Simulation summary

ZrVNi (Amm2) by r2SCAN → lattice constant a 8.341 Å, lattice constant b 5.050 Å, lattice constant c 8.627 Å
FeCoNiB3 (Cm) by r2SCAN → lattice constant a 7.261 Å, lattice constant b 2.898 Å, lattice constant c 8.920 Å
Hf$_4$NiAl (P4/mcc) by r2SCAN → lattice constant a 6.597 Å, lattice constant c 5.247 Å
chalcopyrite copper gallium ditelluride (I$\bar{4}$2d), substitutional Mg on the Cu site, +2% biaxial strain in the (001) plane, 1/8 doping by PBEsol → lattice constant a 6.104 Å, lattice constant c 11.91 Å, mean distance from the doped site to its 4 nearest neighbours 2.768 Å, change in volume per atom 2.065 %
TiCoP (Pnma) by r2SCAN → lattice constant a 6.001 Å, lattice constant b 3.532 Å, lattice constant c 6.788 Å, density 6.360 g/cm³, mean distance to the nearest neighbour 2.323 Å, shortest distance between two atoms 2.232 Å
ordered In$_{0.4}$Al$_{0.6}$P$_{0.2}$Sb$_{0.8}$ (Imm2) by r2SCAN → lattice constant a 4.365 Å, lattice constant b 4.365 Å, lattice constant c 30.99 Å
ScZr$_2$Ni$_2$ (P4/mbm) by r2SCAN → lattice constant a 7.329 Å, lattice constant c 3.289 Å, density 6.480 g/cm³, mean distance to the nearest neighbour 2.693 Å, shortest distance between two atoms 2.572 Å
Hf$_4$GeC$_2$P (P$\bar{6}$m2) by r2SCAN → lattice constant a 3.363 Å, lattice constant c 12.67 Å, density 11.26 g/cm³, mean distance to the nearest neighbour 2.411 Å, shortest distance between two atoms 2.294 Å
Li3NbO4 (I-43m), Si substituting for Li, 1 in 12 by HSE06 → lattice constant a 8.358 Å, mean distance from the doped site to its 6 nearest neighbours 1.894 Å, change in volume per atom -1.143 %
HfTa$_3$C$_2$ (P$\bar{3}$m1), substitutional Na on the Hf site, 16.7% Na doping by r2SCAN → lattice constant a 6.300 Å, lattice constant c 5.028 Å, mean distance from the doped site to its 3 nearest neighbours 2.394 Å, change in volume per atom 0.236 %
ordered TiSi$_{0.5}$Ge$_{0.5}$ (Pmmm) by r2SCAN → lattice constant a 3.649 Å, lattice constant b 3.766 Å, lattice constant c 4.448 Å
L12 PdCu$_3$, substitutional Cr on the Cu site, 1 of 24 replaced by r2SCAN → lattice constant a 3.682 Å, mean distance from the doped site to its 12 nearest neighbours 2.630 Å, change in volume per atom 0.846 %
Ag$_7$Cu (Fm$\bar{3}$m), substitutional Au on the Cu site, 1 of 4 replaced by PBEsol → lattice constant a 8.039 Å, mean distance from the doped site to its 12 nearest neighbours 2.886 Å, change in volume per atom 0.934 %
TiW$_3$ (Immm) by r2SCAN → lattice constant a 3.158 Å, lattice constant b 4.448 Å, lattice constant c 9.021 Å, density 15.71 g/cm³, mean distance to the nearest neighbour 2.713 Å, shortest distance between two atoms 2.708 Å
La5Si3O (Fmmm), Ga substituting for Si (9-fold site), 1 in 12 by r2SCAN → lattice constant a 11.56 Å, lattice constant b 11.54 Å, lattice constant c 14.22 Å, mean distance from the doped site to its nearest neighbour 2.794 Å, change in volume per atom 0.620 %
SrAuSi (P-3m1) by r2SCAN → lattice constant a 4.271 Å, lattice constant c 9.330 Å
B11 TiAg by r2SCAN → lattice constant a 2.899 Å, lattice constant c 8.157 Å [experiment: a = 4.11 Å (tP4)]
β-niobium subcarbide, substitutional W on the Nb site, 1 of 18 replaced by r2SCAN → lattice constant a 5.419 Å, lattice constant c 4.931 Å, mean distance from the doped site to its 3 nearest neighbours 2.138 Å, change in volume per atom -0.779 %
Ir$_2$ZnAl (P4/mmm) by PBEsol → lattice constant a 4.228 Å, lattice constant c 2.996 Å, density 14.78 g/cm³, mean distance to the nearest neighbour 2.591 Å, mean distance from Zn to its 8 nearest neighbours 2.591 Å
ZnTa$_2$O$_6$ (zinc tantalate) (Imm2) by r2SCAN → lattice constant a 5.625 Å, lattice constant b 7.484 Å, lattice constant c 5.152 Å
Pd$_4$NiAl$_5$ (P4/mmm) by r2SCAN → lattice constant a 3.011 Å, lattice constant c 15.13 Å, density 7.494 g/cm³, mean distance to the nearest neighbour 2.599 Å, shortest distance between two atoms 2.522 Å
BaBiBO$_4$ (barium bismuth oxyborate) (P$\bar{1}$) by HSE06 → lattice constant a 5.150 Å, lattice constant b 6.573 Å, lattice constant c 7.160 Å
TiNbAlC (P$\bar{3}$m1), substitutional Ta on the Ti site, 1 of 8 replaced by r2SCAN → lattice constant a 3.084 Å, lattice constant c 13.83 Å, mean distance from the doped site to its 3 nearest neighbours 2.141 Å, change in volume per atom 0.146 %
GeBi$_4$S$_7$ (Cm) by r2SCAN+rVV10 → lattice constant a 13.04 Å, lattice constant b 3.953 Å, lattice constant c 11.93 Å
ordered Ga$_{0.5}$Al$_{0.5}$P$_{0.5}$Sb$_{0.5}$ (Pm), substitutional Ge on the Sb site (site 2 of 2), 1 of 8 replaced by r2SCAN → lattice constant a 5.805 Å, lattice constant b 4.028 Å, lattice constant c 8.220 Å, mean distance from the doped site to its 4 nearest neighbours 2.454 Å, change in volume per atom -1.559 %
Sr$_2$Ti$_2$Sb$_2$OF$_2$ (I4/mmm) by r2SCAN → lattice constant a 4.098 Å, lattice constant c 21.08 Å [experiment: a = 4.109 Å]
Zr4AlC2Sb (P-6m2) by r2SCAN → lattice constant a 3.376 Å, lattice constant c 14.34 Å
CuBS$_2$ (I$\bar{4}$2d), substitutional Zr on the Cu site, 1 of 10 replaced by r2SCAN → lattice constant a 5.051 Å, lattice constant c 9.019 Å, mean distance from the doped site to its 4 nearest neighbours 2.465 Å, change in volume per atom 2.284 %
ZrS (zirconium monosulfide) (I4$_1$md) by r2SCAN → lattice constant a 3.445 Å, lattice constant c 12.05 Å, density 5.724 g/cm³, mean distance to the nearest neighbour 2.635 Å, mean distance from S to its 6 nearest neighbours 2.639 Å
CsCl-type PdCu, substitutional Co on the Pd site, 1 of 16 replaced by PBEsol → lattice constant a 2.955 Å, mean distance from the doped site to its 8 nearest neighbours 2.517 Å, change in volume per atom -0.721 %
La$_3$NiCu$_3$ (C2/m) by r2SCAN → lattice constant a 10.75 Å, lattice constant b 4.006 Å, lattice constant c 15.73 Å, density 6.946 g/cm³, mean distance to the nearest neighbour 2.702 Å, β of the conventional cell 109.8 °
Fe$_8$Co$_7$Ni (I4/mmm) by r2SCAN → lattice constant a 5.680 Å, lattice constant c 11.36 Å